Simulation summary

Task: estimate the WC result for orthorhombic WMoRu₃Ir₃ (#38).
Answer: near-Fermi-level density of states (DOS, window half-width ≈ 0.2 eV) 0.547 states/eV per atom

Q: What does DFT-PBEsol give for tetragonal SrNbNiAs₂ (#119)?
A: The elastic modulus C33 is 90.71 GPa, the elastic modulus C44 is 23.99 GPa, the Poisson's ratio from the Hill-averaged bulk and shear moduli is 0.343, the polycrystalline P-wave velocity is 4.184 km s⁻¹, the polycrystalline shear wave velocity is 2.045 km s⁻¹ and the elastic-constant Debye temperature T_D is 251.5 K.

Q: What does optB88-vdW give for cubic InScCu₄ (#216)?
A: The atomic volume is 14.8 Å³/atom.

Task: estimate the DFT (LDA) result for monoclinic PbCd₄Te₂Se₃ (#8).
Answer: calculated bandgap 1.22 eV

Q: What does r2SCAN+rVV10 give for hexagonal Al₂NiSi (#194)?
A: The calculated bandgap is 0.00 eV.

Q: What does DFT (r2SCAN) give for Na2MgHfTe4 (P2/m)?
A: The density is 5.451 g cm⁻³, the avg. NN distance r_NN is 2.985 Å, the lattice parameter along the a axis is 7.370 Å, the unit-cell parameter b is 4.215 Å, the c lattice constant is 7.831 Å and the lattice angle β of the conventional cell is 108.1 deg.

Q: What does DFT-PBEsol give for tetragonal CaY₂Ru (#123)?
A: The lowest zone-center optical phonon frequency (negative if imaginary) is 71.17 1/cm, the phonon-induced electrical resistivity parallel to the basal plane at room temperature is 19.38 μΩ cm, the ρ_ph(300 K) along c is 13.86 μΩ cm, the electron-phonon mass enhancement parameter λ is 0.128 and the electron mean free path at room temperature is 14.10 nm.

Task: estimate the BLYP result for LiO3 (Imm2).
Answer: near-Fermi-level density of states (DOS, window half-width ≈ 0.4 eV) 0.268 states/eV per atom

Q: What does MACE-MPA-0 (machine-learned potential) give for tetragonal TiZrCrRu (#99)?
A: The elastic modulus C44 is 37.10 GPa, the Poisson's ratio from the Hill-averaged bulk and shear moduli is 0.330, the polycrystalline P-wave velocity is 5.306 km s⁻¹, the polycrystalline shear wave velocity is 2.675 km s⁻¹ and the elastic-constant Debye temperature T_D is 356.1 K.

Task: estimate the DFT (r2SCAN) result for monoclinic KGaBr₃ (#12).
Answer: average electronic part of the relative permittivity 2.904 and zero-frequency electronic refractive index (directional average) 1.704

Task: estimate the DFT-PBEsol result for GdRu2 (Fd-3m) (remark: not the ground state).
Answer: density 11.45 g cm⁻³, avg. NN distance r_NN 2.793 Å, lattice parameter along the a axis 7.470 Å and mean bond length between the Ru site and its 6 nearest neighbours 2.641 Å

Q: What does DFT (LDA) give for Ag2Au2Al (C2/m) (remark: doubtful: the cell and its end members may not have kept one structure)?
A: The ΔH_mix relative to Au₄Al (I4/m) and Ag₄Al (I4/m) is -46.95 meV atom⁻¹.

Task: estimate the MACE-MPA-0 (machine-learned potential) result for orthorhombic Al₂AsSbO₈ (#65).
Answer: lowest zone-center optical phonon frequency (negative if imaginary) 149.8 1/cm

Q: What does DFT-PBEsol give for tetragonal Mn₂GeTe₄ (#121)?
A: The calculated bandgap is 0.17 eV.

Task: estimate the PET-OMat-S (machine-learned potential) result for moncheite (PtTe₂) (-0.5% uniaxial strain along [11-20]) (remark: without LO-TO splitting).
Answer: highest phonon wavenumber at q = 0 (without LO–TO splitting) 171 1/cm

Q: What does DFT (r2SCAN) give for orthorhombic tridymite (SiO₂) (#20)?
A: The atomic volume is 14.9 Å³/atom.
In experiments on SiO2 (C2221), the volume is 15.08 Å³/atom (diffraction).

Q: What does DFT-PBEsol give for trigonal Na₂ThP₂ (#164) (+3% uniaxial strain along [0001]) (remark: without LO-TO splitting)?
A: The highest phonon wavenumber at q = 0 (without LO–TO splitting) is 259 1/cm.

Task: estimate the LDA (VWN) result for cubic Sr₂AuP (#225).
Answer: electron band mass 0.14 m_0

Q: What does rVV10 give for HPbSeBr (C2/m)?
A: The calculated bandgap is 1.52 eV.

Task: estimate the PET-OMat-S (machine-learned potential) result for rhombohedral Ag₂PbSnCl₆ (#146).
Answer: enthalpy of formation -1.00 eV/atom

Task: estimate the DFT (r2SCAN) result for Sr2Ca2SbBiO (I4mm) (+1% uniaxial strain along [001]) (remark: doubtful).
Answer: static dielectric constant κ 19.5

Q: What does PBEsol+DMFT give for rhombohedral RuPt₂Al₄ (#166) (-2% uniaxial strain along [0001])?
A: The maximum long-time d-shell magnetic moment in the paramagnetic phase is 0.049 Bohr magnetons, the largest instantaneous d-shell magnetic moment is 1.365 Bohr magnetons and the quasiparticle mass renormalisation is 1.052.

Task: estimate the r2SCAN+rVV10 result for trigonal HfZr₄Se₁₀ (#164).
Answer: lowest zone-center optical phonon frequency (negative if imaginary) 13.63 1/cm

Task: estimate the MACE-MPA-0 (machine-learned potential) result for In2AlGa3As4Sb2 (Cm).
Answer: modulus of rigidity (Hill average) 22.83 GPa, Young's modulus (Voigt–Reuss–Hill average) 59.31 GPa, highest Γ-point phonon frequency of the simulation cell 328.6 1/cm, ΔH_mix relative to InGa₂As₂Sb (Cm) and InAl₂As₂Sb (Cm) 4.960 meV atom⁻¹, Poisson's ratio from the Hill-averaged bulk and shear moduli 0.299 and calculated Vickers hardness (empirical relation) 3.448 GPa